Q: What does DFT (r2SCAN) give for Ni2Cr2S5 (C2/m)?
A: The largest atomic moment is 2.79 μB, the magnetisation is 0.00 T and the lead of parallel spins over the best other order is -67 meV per magnetic atom.

Task: estimate the DFT (r2SCAN) result for Fe2Ge3Y3 (Cmcm, no. 63).
Answer: largest atomic moment 2.64 μB, magnetisation 0.00 T, size of the spin polarisation at Fermi level 0.0 % and lead of parallel spins over the best other order -52.7 meV per magnetic atom

Q: What does r2SCAN+rVV10 give for FeAuSe2 (I-42d) (remark: the magnetic order is undecided)?
A: The largest atomic moment is 3.38 μB and the magnetisation is 0.00 T.

Q: What does r2SCAN+rVV10 give for Cl2OSc2 (R-3m, no. 166) (remark: the magnetic order is undecided)?
A: The largest atomic moment is 0.39 μB, the magnetisation is 0.11 T, the size of the spin polarisation at Fermi level is 66 % and the lead of parallel spins over the best other order is 0.0 meV per magnetic atom.

Task: estimate the r2SCAN+rVV10 result for BeCu2F6 (P2_1/c, no. 14).
Answer: largest atomic moment 0.76 μB, magnetisation 0.00 T and lead of parallel spins over the best other order -6 meV per magnetic atom

Q: What does r2SCAN+U give for rhombohedral La2NiMnO6 (R-3)?
A: The largest atomic moment is 2.73 μB, the magnetisation is 0.50 T and the lead of parallel spins over the best other order is 25 meV per magnetic atom.
When La2NiMnO6 (P21/c) is measured, the saturation moment per atom is 0.439 μB (polycrystal, 5 K, magnetization up to 5 T). When La2NiMnO6 (double perovskite) is measured, the ordered moment is 3 μB (ceramic, for Mn, neutron diffraction).

Q: What does DFT (r2SCAN) give for MnFe2 (I4/mmm)?
A: The largest atomic moment is 3.25 μB, the magnetisation is 0.00 T, the size of the spin polarisation at Fermi level is 0.0 % and the lead of parallel spins over the best other order is -31 meV per magnetic atom.

Q: What does DFT (r2SCAN) give for FeKSe2 (C2/m, no. 12)?
A: The largest atomic moment is 3.33 μB, the magnetisation is 0.00 T and the lead of parallel spins over the best other order is -528 meV per magnetic atom.
In experiments on FeKSe2 (C2/c), the ordered moment is 3 μB (for Fe, moment perpendicular to chain).

Task: estimate the DFT (r2SCAN) result for CaCr2Se4 (P2/m) (remark: the magnetic order is undecided).
Answer: largest atomic moment 2.97 μB, magnetisation 0.44 T and lead of parallel spins over the best other order 0.0 meV per magnetic atom

Q: What does HSE06+D3 give for CrS2Tl (R3m, no. 160)?
A: The largest atomic moment is 2.88 μB, the magnetisation is 0.43 T and the lead of parallel spins over the best other order is 0.0 meV per magnetic atom.
As measured, CrS2Tl (phase not stated) has a saturation moment per atom of 0.497 μB (powder, 3 K).

Task: estimate the r2SCAN+rVV10 result for KCrSnS4 (Pm).
Answer: largest atomic moment 2.76 μB, magnetisation 0.00 T and lead of parallel spins over the best other order -21 meV per magnetic atom

Task: estimate the DFT (r2SCAN) result for HfMoSi (P-62m, no. 189).
Answer: largest atomic moment 0.39 μB, magnetisation 0.14 T, size of the spin polarisation at Fermi level 29 % and lead of parallel spins over the best other order 6.8 meV per magnetic atom

Q: What does DFT (r2SCAN) give for HfNiRh5Sc (P4/mmm, no. 123) (remark: the magnetic order is undecided)?
A: The largest atomic moment is 0.23 μB, the magnetisation is 0.03 T, the size of the spin polarisation at Fermi level is 1 % and the lead of parallel spins over the best other order is 1.8 meV per magnetic atom.

Task: estimate the DFT (r2SCAN) result for Y2Pa2CH3 (P3m1).
Answer: largest atomic moment 0.22 μB, magnetisation 0.07 T, size of the spin polarisation at Fermi level 6 % and lead of parallel spins over the best other order 6.4 meV per magnetic atom

Task: estimate the DFT (r2SCAN) result for B2LuMn2Tc (Cmmm, no. 65).
Answer: largest atomic moment 2.74 μB, magnetisation 0.92 T, size of the spin polarisation at Fermi level 13 % and lead of parallel spins over the best other order 27 meV per magnetic atom

Q: What does r2SCAN+U give for TlMnF4·H2O (C2/c)?
A: The largest atomic moment is 3.28 μB, the magnetisation is 0.00 T and the lead of parallel spins over the best other order is -3 meV per magnetic atom.
In experiments on TlMnF4(H2O) (phase not stated), the ordered moment is 3.39 μB (powder, for Mn, neutron diffraction).

Q: What does DFT (r2SCAN) give for KO6W2 (Fd-3m, no. 227)?
A: The largest atomic moment is 0.23 μB, the magnetisation is 0.09 T, the size of the spin polarisation at Fermi level is 100 % and the lead of parallel spins over the best other order is 26 meV per magnetic atom.

Q: What does r2SCAN+rVV10 give for Ge3LaV (P6_3/mmc, no. 194)?
A: The largest atomic moment is 1.53 μB, the magnetisation is 0.00 T, the size of the spin polarisation at Fermi level is 0.0 % and the lead of parallel spins over the best other order is -129 meV per magnetic atom.

Q: What does DFT (r2SCAN) give for Ba2MgReO6 (Fm-3m)?
A: The largest atomic moment is 0.47 μB, the magnetisation is 0.09 T, the size of the spin polarisation at Fermi level is 100 % and the lead of parallel spins over the best other order is 16 meV per magnetic atom.
Measurements on it find a saturation moment per atom of 0.0307 μB (2 K, magnetometry at 7 T along the easy [110] axis).

Q: What does r2SCAN+rVV10 give for manganese(III) chloride (P3_1, no. 144)?
A: The largest atomic moment is 3.62 μB, the magnetisation is 0.53 T and the lead of parallel spins over the best other order is 34 meV per magnetic atom.

Task: estimate the r2SCAN+rVV10 result for AgFeSe2 (Pmc2_1, no. 26).
Answer: largest atomic moment 3.42 μB, magnetisation 0.00 T and lead of parallel spins over the best other order -448 meV per magnetic atom

Q: What does DFT (r2SCAN) give for MgNi3C (Pm-3m) (remark: the magnetic order is undecided)?
A: The largest atomic moment is 0.16 μB, the magnetisation is 0.12 T, the size of the spin polarisation at Fermi level is 65 % and the lead of parallel spins over the best other order is 1 meV per magnetic atom.

Q: What does DFT (r2SCAN) give for BeCrP4 (P2/m, no. 10)?
A: The largest atomic moment is 2.03 μB, the magnetisation is 0.00 T, the size of the spin polarisation at Fermi level is 0.0 % and the lead of parallel spins over the best other order is -115 meV per magnetic atom.

Q: What does DFT (r2SCAN) give for CuMnPdSn (R-3m, no. 166)?
A: The largest atomic moment is 4.17 μB, the magnetisation is 0.80 T, the size of the spin polarisation at Fermi level is 9 % and the lead of parallel spins over the best other order is 16 meV per magnetic atom.

Task: estimate the DFT (r2SCAN) result for HfSn2Ti3 (P-6m2, no. 187).
Answer: largest atomic moment 0.78 μB, magnetisation 0.00 T and size of the spin polarisation at Fermi level 0.0 %

Q: What does hybrid DFT (HSE06) give for LiCuF4 (Cmmm)?
A: The largest atomic moment is 1.29 μB, the magnetisation is 0.00 T and the lead of parallel spins over the best other order is -4 meV per magnetic atom.

Q: What does DFT (r2SCAN) give for CeNi2Si (R-3m, no. 166)?
A: The largest atomic moment is 0.80 μB, the magnetisation is 0.00 T, the size of the spin polarisation at Fermi level is 0.0 % and the lead of parallel spins over the best other order is -4.9 meV per magnetic atom.

Task: estimate the r2SCAN+rVV10 result for CrLiSe6Sn2 (C2/m, no. 12).
Answer: largest atomic moment 2.86 μB, magnetisation 0.00 T and lead of parallel spins over the best other order -33 meV per magnetic atom

Q: What does DFT (r2SCAN) give for MnNNi (P4/mmm, no. 123)?
A: The largest atomic moment is 3.07 μB, the magnetisation is 0.00 T, the size of the spin polarisation at Fermi level is 0.0 % and the lead of parallel spins over the best other order is -88 meV per magnetic atom.

Task: estimate the DFT (r2SCAN) result for T′-Sm2CuO4 (I4/mmm) (remark: 4f moments left out).
Answer: largest atomic moment 0.48 μB, magnetisation 0.00 T and lead of parallel spins over the best other order -47 meV per magnetic atom
Experimentally, Sm2CuO4 (I4/mmm) has an ordered moment of 0.37 μB (layered cuprate, for Sm).

Task: estimate the r2SCAN+rVV10 result for BeLa2N2 (I4/mmm, no. 139).
Answer: largest atomic moment 0.01 μB, magnetisation 0.02 T and size of the spin polarisation at Fermi level 4 %

Task: estimate the DFT (r2SCAN) result for BIr4K2P3 (P4mm, no. 99).
Answer: largest atomic moment 0.09 μB, magnetisation 0.04 T and size of the spin polarisation at Fermi level 11 %